DFT results

foordite (tin niobate) | HSE06, corrected for spin-orbit coupling | computed band gap 2.65 eV; vs lab value: optical gap 2.3 eV (powder, diffuse reflectance)
rhodium germanide (RhGe) [Pnma, #62] | OFR2 | formation energy -0.54 eV per atom; vs lab value: formation enthalpy -113.8 kJ/mol, or -0.5897 eV/atom (direct synthesis calorimetry)
C15 Pt$_2$Ce | vdW-DF3-opt2 | volume 19.1 Å³ per atom
Fe3P [I-4] | LDA | lattice constant a 8.762 Å | lattice constant c 4.274 Å; vs lab value: a = 9.108 Å (tetragonal)
CeB4 [P4/mbm] | vdW-DF3-opt2 | lattice constant a 7.155 Å | lattice constant c 4.062 Å; vs lab value: a = 7.208, c = 4.091 Å
Ti3GeC2 [P63/mmc] | optB86b-vdW | lattice constant a 3.083 Å | lattice constant c 17.762 Å; vs lab value: a = 3.087 Å (powder, X-ray diffraction)
aluminium oxychloride (AlOCl) [Pmmn, #59] | MS2 | volume 15.8 Å³ per atom; vs lab value: volume 16.71 Å³/atom (diffraction)
YbVO4 [I41/amd] | rev-vdW-DF2 | spin moment of Yb 0.82 μB
Sr$_4$V$_2$O$_{21}$Se$_6$ [Fdd2, #43] | vdW-DF2 | volume 16.1 Å³ per atom; vs lab value: volume 14.90 Å³/atom (296 K, diffraction)
CeRu4Sb12 [Im-3] | PBE | bulk modulus 95 GPa; vs lab value: bulk modulus 96.6 GPa (filled skutterudite, single crystal, 4.2 K, ultrasonic phase comparison)
Mo$_3$Zn$_2$O$_8$ [P6$_3$mc, #186] | B3LYP | lattice constant a 5.809 Å | lattice constant c 10.043 Å; vs lab value: a = 5.784, c = 9.9 Å (single crystal, single-crystal X-ray diffraction)
chalcopyrite copper indium telluride | RPBE | elastic constant C33 52.4 GPa | elastic constant C44 24.9 GPa | elastic constant C66 25.4 GPa